With HSE06 hybrid DFT, we obtain for neutral interstitial lead (Pb<sub>i</sub>) in Sn<sub>3</sub>PbS<sub>4</sub> [Pm] (32-atom cell) a calculated maximum bandgap in the neighbourhood of the Fermi energy of 0.915 eV and a calculated energy gap between occupied and unoccupied states of 0.000 eV.
In the lab, Cu4O3 (I41/amd) shows an ordered moment of 0.46 μB (single crystal, for Cu, single-crystal neutron diffraction). Calculations on Cu4O3 [I41/amd] with HSE06 hybrid DFT yield a DOS within ~0.4 eV of E<sub>F</sub> of 0.000 states/eV per atom and a highest spin moment of any atom of 0.726 μ_B.
Calculations on Al<sub>3</sub>Sc<sub>2</sub>La [P4/mmm] with r2SCAN+SOC yield a formation energy from the elements of -0.4 eV atom⁻¹.
Calculations on the AlAu<sub>2</sub>Zr(10-10) surface [P6<sub>3</sub>/mmc] (11.5 Å film) with MS-B86bl yield a work function φ of 3.9 eV.
Calculations on a (001) film of Zr3Sn (about 10 Å thick, with Pb for the outermost Sn) with LDA (VWN) yield a calculated band gap E<sub>g</sub> of 0.0 eV.
Calculations on a substitutional cobalt impurity at the rhodium site (Co<sub>Rh</sub>) in In<sub>9</sub>Rh<sub>2</sub> [P2<sub>1</sub>/c] (1 in 8) with SOGGA (remark: doubtful: it includes the strain energy of another functional's geometry) yield a substitution energy E<sub>sub</sub> of 1.2 eV.
With r2SCAN meta-GGA, we obtain for NbTi<sub>5</sub> [P2/m] a cell parameter a of 4.076 Å, a lattice parameter b of 4.077 Å, a c-axis lattice parameter of 6.621 Å, a volumetric mass density of 5.270 g/cm^3, an avg. NN distance r<sub>NN</sub> of 2.868 Å and an average distance between Nb and its 12 nearest neighbours of 2.933 Å.
Calculations on a neutral gallium-site vacancy (V<sub>Ga</sub>) (site 2 of 3) in Al<sub>3</sub>Ga<sub>3</sub>N<sub>5</sub>P [Pm] (24-atom cell) with HSE06 hybrid DFT (remark: doubtful) yield a calculated maximum bandgap in the neighbourhood of the Fermi energy of 0.368 eV.
With TM, we obtain for BiTa<sub>4</sub>S<sub>7</sub> [R-3m] (far pair) (remark: doubtful: it includes the strain energy of another functional's geometry) an E<sub>int</sub> of the pair (< 0 for attraction) of -0.061 eV.
Calculations on the (100) surface of CaFeNiAs2 [I-4m2] (7.9 Å film) with DFT (PBEsol) (remark: not the ground state) yield a work function φ of 4.2 eV.
With r2SCAN+D3(BJ)-ATM, we obtain for a substitutional boron impurity at the gallium site (B<sub>Ga</sub>) (5-fold site) in Ga<sub>2</sub>GeO<sub>5</sub> [Pnnm] (1 in 8) a calculated maximum bandgap in the neighbourhood of the Fermi energy of 3.210 eV and a calculated energy gap between occupied and unoccupied states of 3.210 eV.
Calculations on Sb substituting for P (site 3 of 5) in Nb8As3P5 [Pmm2] (20% Sb) with optB86b-vdW yield a DOS within ~0.4 eV of E<sub>F</sub> of 0.350 states/eV per atom.
Calculations on the (11-20) surface of NaGdSe2 [R-3m] (4.1 Å film) with DFT (PBEsol) yield a highest spin moment of any atom of 6.945 μ_B.
Calculations on a neutral iridium-site vacancy (V<sub>Ir</sub>) (next to 1 Ir, 3 Mg and 8 Zn) in Zn<sub>6</sub>Ir<sub>3</sub>Mg<sub>2</sub> [C2/m] (33-atom cell) with r2SCAN meta-GGA yield an average outward relaxation of the first-neighbor shell around the defect of 0.033 Å and a largest host-atom relaxation distance of 0.165 Å.
Calculations on Zn<sub>2</sub>Sc<sub>2</sub>O<sub>5</sub> [P-3m1] with r2SCAN meta-GGA yield a calculated smallest direct gap of 3.228 eV.
Calculations on a neutral S-on-Se antisite in Mo3ReS6Se2 [Pmm2] (24-atom cell) with r2SCAN+D3(BJ) yield an average outward relaxation of the first-neighbor shell around the defect of -0.026 Å.
With DD-r2SCANH, we obtain for neutral interstitial copper (Cu<sub>i</sub>) in PbScIO<sub>6</sub> [P312] (27-atom cell) (remark: doubtful: a hybrid seldom loses a moment, so this one has probably kept a false state from its start) a calculated maximum bandgap in the neighbourhood of the Fermi energy of 1.827 eV, a calculated energy gap between occupied and unoccupied states of 0.000 eV, a total spin moment per cell of 0.000 μ_B and a highest spin moment of any atom of 0.000 μ_B.
With r2SCAN+D3(BJ), we obtain for a neutral Pt-on-Te antisite (site 1 of 2) in Pt5Se8Te2 [P3m1] (45-atom cell) an average outward relaxation of the first-neighbor shell around the defect of -0.149 Å and a largest host-atom relaxation distance of 0.296 Å.
With DFT (PBEsol), we obtain for InSrBa<sub>2</sub> [P4/mmm] a formation energy from the elements of -0.2 eV atom⁻¹.
With SevenNet-0 (machine-learned potential), we obtain for Ag<sub>2</sub>GeTe<sub>3</sub> [Imm2] a G<sub>VRH</sub> of 6.25 GPa, a Young's modulus E in the Hill approximation of 17.76 GPa, a Hill-averaged Poisson ratio of 0.420, a longitudinal wave speed c<sub>L</sub> in a polycrystal of 2.809 km s⁻¹, a transverse acoustic velocity v<sub>T</sub> in polycrystalline form of 1.045 km s⁻¹ and a θ<sub>D</sub>^el of 110.7 K.
With DFT-LDA, we obtain for the CrV<sub>8</sub>(101) surface [I4/mmm] (5.6 Å film) a DOS within ~0.2 eV of E<sub>F</sub> of 1.492 states/eV per atom.
In the lab, undoped SnCa2S4 (orthorhombic) shows a band gap of 2.32 eV. With DSH, we obtain for a neutral sulfur-site vacancy (V<sub>S</sub>) (site 3 of 3) in SnCa<sub>2</sub>S<sub>4</sub> [Ama2] (28-atom cell) a calculated maximum bandgap in the neighbourhood of the Fermi energy of 3.459 eV and a calculated energy gap between occupied and unoccupied states of 3.459 eV.
Calculations on TaTiRu2 [P4/mmm] with HSE06 hybrid DFT yield a calculated band gap E<sub>g</sub> of 0.0 eV.
With mBEEF, we obtain for the Mg<sub>2</sub>SeTe(110) surface [P4/mmm] (11.4 Å film) a VBM depth below vacuum of 5.6 eV.
Calculations on neutral interstitial lithium (Li<sub>i</sub>) in TeAsI [C2/m] (36-atom cell) with r2SCAN+D3(BJ) yield a largest host-atom relaxation distance of 0.117 Å.
Calculations on Cd<sub>3</sub>CaO<sub>4</sub> [P4/mmm] with DFT-LDA (remark: doubtful: the average over energy may be far from the value at the Fermi level itself, and can even change the other way) yield a DOS within ~0.4 eV of E<sub>F</sub> of 0.170 states/eV per atom.
Calculations on the ScTe(110) surface [P4/nmm] (11.3 Å film) with r2SCAN meta-GGA yield a surface energy per unit area of 0.4 J m⁻².
Calculations on a substitutional silicon impurity at the platinum site (Si<sub>Pt</sub>) in L12-ordered PtFe<sub>3</sub> (1 in 8) with r2SCAN meta-GGA yield a DOS within ~0.4 eV of E<sub>F</sub> of 0.844 states/eV per atom, a degree of spin polarisation around E<sub>F</sub> of -69.65 % and a highest spin moment of any atom of 3.087 μ_B.
With r2SCAN meta-GGA, we obtain for the (100) surface of Li2ZrO3 [Cmmm] (10.5 Å film) an electron affinity (EA) of 2.2 eV.
When AgYBaTe3 (Cmcm) is measured, the volume is 31.42 Å³/atom (diffraction). Calculations on AgYBaTe<sub>3</sub> [Cmcm] with DFT (PBEsol) yield a mean atomic volume of 31 Å^3/atom.
With rVV10, we obtain for neutral interstitial hydrogen (H<sub>i</sub>) in PdF<sub>5</sub> [C2/c] (36-atom cell, Pd-rich) a formation energy of -2.9 eV.
Calculations on a neutral yttrium-site vacancy (V<sub>Y</sub>) in InAu<sub>2</sub>Y<sub>2</sub> [P4/mbm] (30-atom cell) with HSE06 hybrid DFT yield a DOS within ~0.4 eV of E<sub>F</sub> of 0.511 states/eV per atom.